## Ho6Ni2Ga (Immm)
r2SCAN results
elastic constant (C11): 92.9 GPa
elastic constant (C12): 42.2 GPa
elastic constant (C13): 57.0 GPa
elastic constant (C22): 103 GPa
elastic constant (C23): 38.6 GPa
elastic constant (C33): 102 GPa

## Ir2WGa (P4/mmm)
r2SCAN results
elastic constant (C11): 573 GPa
elastic constant (C12): 134 GPa
elastic constant (C13): 220 GPa
elastic constant (C33): 363 GPa
elastic constant (C44): 142 GPa
elastic constant (C66): 120 GPa

## tetragonal La2MgSb4 (P-4m2, no. 115)
r2SCAN+rVV10 results
elastic constant (C11): 105 GPa
elastic constant (C12): 50.7 GPa
elastic constant (C13): 34.6 GPa
elastic constant (C33): 67.3 GPa
elastic constant (C44): 27.1 GPa
elastic constant (C66): 49.9 GPa

## Ni2O(SO4) (C2/m)
r2SCAN+U results
elastic constant (C11): 121 GPa
elastic constant (C12): 54.1 GPa
elastic constant (C13): 51.9 GPa
elastic constant (C22): 238 GPa
elastic constant (C23): 59.5 GPa
elastic constant (C33): 145 GPa

## monoclinic Y2AlCrO6 (P2_1/c, no. 14)
r2SCAN+U results
elastic constant (C46): -6.8 GPa

## Mg2Ag2Au3 (C2/m)
r2SCAN results
elastic constant (C11): 151 GPa
elastic constant (C12): 92.1 GPa
elastic constant (C13): 74.2 GPa
elastic constant (C22): 122 GPa
elastic constant (C23): 82.7 GPa
elastic constant (C33): 149 GPa

## tetragonal Sc5Bi4Te (I4/m, no. 87)
r2SCAN+rVV10 results
elastic constant (C11): 141 GPa
elastic constant (C12): 36.6 GPa
elastic constant (C13): 22.7 GPa
elastic constant (C33): 156 GPa
elastic constant (C44): 27.4 GPa
elastic constant (C66): 41.2 GPa

## cubic perovskite cesium magnesium fluoride
r2SCAN results
elastic constant (C11): 112 GPa
elastic constant (C12): 53.3 GPa
elastic constant (C44): 55.0 GPa

## (H3O)Na3(UO2)2(SeO3)4·H2O (P-1)
r2SCAN+rVV10 results
elastic constant (C11): 80.6 GPa
elastic constant (C12): 19.1 GPa
elastic constant (C13): 13.4 GPa
elastic constant (C22): 50.2 GPa
elastic constant (C23): 22.2 GPa
elastic constant (C33): 52.4 GPa

## La5RuGa2 (Pbam)
r2SCAN results
elastic constant (C11): 55.0 GPa
elastic constant (C12): 35.1 GPa
elastic constant (C13): 37.4 GPa
elastic constant (C22): 66.9 GPa
elastic constant (C23): 41.1 GPa
elastic constant (C33): 80.1 GPa

## triclinic C16H4F10N4 (P-1, no. 2)
r2SCAN+rVV10 results
elastic constant (C44): 10.0 GPa
elastic constant (C55): 11.9 GPa
elastic constant (C66): 13.6 GPa
elastic constant (C14): 1.2 GPa
elastic constant (C15): -0.9 GPa
elastic constant (C16): -2.4 GPa

## hexagonal LaAuGe (P6_3mc, no. 186)
r2SCAN results
elastic constant (C11): 172 GPa
elastic constant (C12): 70.1 GPa
elastic constant (C13): 58.6 GPa
elastic constant (C33): 96.1 GPa
elastic constant (C44): 42.4 GPa

## orthorhombic La2Ag4Al5 (Immm, no. 71)
r2SCAN results
elastic constant (C44): 38.5 GPa
elastic constant (C55): 41.0 GPa
elastic constant (C66): 51.7 GPa

## CaP4O11 (P21/c)
r2SCAN results
elastic constant (C46): 0.3 GPa

## triclinic P2S7 (P-1, no. 2)
r2SCAN+rVV10 results
elastic constant (C11): 22.2 GPa
elastic constant (C12): 6.6 GPa
elastic constant (C13): 9.6 GPa
elastic constant (C22): 33.3 GPa
elastic constant (C23): 5.7 GPa
elastic constant (C33): 24.8 GPa

## orthorhombic thorium digermanide (Cmmm, no. 65)
r2SCAN results
elastic constant (C11): 172 GPa
elastic constant (C12): 70.7 GPa
elastic constant (C13): 54.9 GPa
elastic constant (C22): 141 GPa
elastic constant (C23): 74.7 GPa
elastic constant (C33): 140 GPa

## orthorhombic La4SiN2 (Cmcm, no. 63)
r2SCAN results
elastic constant (C11): 124 GPa
elastic constant (C12): 46.1 GPa
elastic constant (C13): 58.5 GPa
elastic constant (C22): 118 GPa
elastic constant (C23): 58.3 GPa
elastic constant (C33): 126 GPa

## cubic Cs2CrF6 (Fm-3m, no. 225)
r2SCAN+U results
elastic constant (C11): 24.4 GPa
elastic constant (C12): 15.4 GPa
elastic constant (C44): 7.2 GPa

## rhombohedral Bi2Te3 (R-3m)
r2SCAN+rVV10 results
elastic constant (C11): 70.1 GPa
elastic constant (C12): 18.8 GPa
elastic constant (C13): 18.5 GPa
elastic constant (C33): 32.2 GPa
elastic constant (C44): 19.5 GPa
elastic constant (C14): -10.2 GPa
measured: C11 = 68.47 GPa (single crystal, 300 K, sound velocity), C12 = 21.77 GPa (single crystal, 300 K), C13 = 27 GPa (280 K, ultrasound), C33 = 47.68 GPa (single crystal, 300 K), C44 = 27.38 GPa (single crystal, 300 K)

## monoclinic MnFe7(PO4)8 (Pm, no. 6)
r2SCAN+U results
elastic constant (C46): 2.2 GPa

## rhombohedral Li4TaNb3O12 (R3, no. 146)
r2SCAN results
elastic constant (C15): -0.3 GPa

## Y2Cr3O12 (Fddd)
r2SCAN results
elastic constant (C44): 51.8 GPa
elastic constant (C55): 24.8 GPa
elastic constant (C66): 31.4 GPa

## orthorhombic V6Mo5Ir (Immm, no. 71)
r2SCAN results
elastic constant (C11): 380 GPa
elastic constant (C12): 152 GPa
elastic constant (C13): 216 GPa
elastic constant (C22): 449 GPa
elastic constant (C23): 148 GPa
elastic constant (C33): 387 GPa

## cubic terbium dodecaboride (Fm-3m, no. 225)
r2SCAN results
elastic constant (C11): 448 GPa
elastic constant (C12): 113 GPa
elastic constant (C44): 251 GPa